Formula & Space group & System & observed & Functional & Remark & Calculated band gap [eV] \\
\hline
BTe3O3F15 & P63/m & +3% biaxial strain in the (0001) plane, other dimensions held & - & GW (G0W0 from r²SCAN) & - & 9.14 \\
C6H4F8N2O6 & P-1 & -1% uniaxial strain along [100] & - & r²SCAN+D3(BJ) & - & 4.87 \\
Cu2Zn3Ga3 & R32 & - & - & DFT-LDA & - & 0.00 \\
HoAs2O4Cl & P4/mmm & - & - & HSE06 hybrid DFT & doubtful & 1.35 \\
Li2Al & Cmcm & on the lattice of Ti2Al & - & HSE06 hybrid DFT & - & 0.00 \\
epsilon-Ti2N & P42/mnm & +4.5% shear strain between [110] and [001] & - & DFT (PBEsol) & - & 0.00 \\
Xe & P63/mmc & at 3 GPa & Xe (Fm-3m) at ambient pressure: band gap 9.3 eV (exciton series limit in absorption and reflection) & HSE06+D3 & - & 7.61 \\
BaS & P6_3/mmc & - & BaS (Fm-3m): band gap 3.81 eV (an indirect gap, at an unstated temperature) & HSE06 hybrid DFT & - & 2.85 \\
GaAl5P5As & P3m1 & -2.4% biaxial strain in the (0001) plane & - & sX-LDA & - & 1.30 \\
Cs2TlCl5 & I4mm & -0.75% uniaxial strain along [110] & - & HSE06 hybrid DFT & - & 3.61 \\
Nb2Mo2Cr6CoNi & P2/m & - & - & HSE06 hybrid DFT & - & 0.00 \\
Al2W3Ni & C2 & at 8 GPa & - & HSE06 hybrid DFT & - & 0.00 \\
CoAu2Ni3Si6 & P4mm & - & - & HSE06 hybrid DFT & - & 0.00 \\
RuCrSb2 & Pmc2_1 & - & - & DFT (PBEsol) & - & 0.00 \\
Cs3In3As2 & R-3m & - & - & HSE06 hybrid DFT & - & 0.00 \\
MgCd7SeTe7 & Pmm2 & - & - & r2SCAN meta-GGA & - & 1.24 \\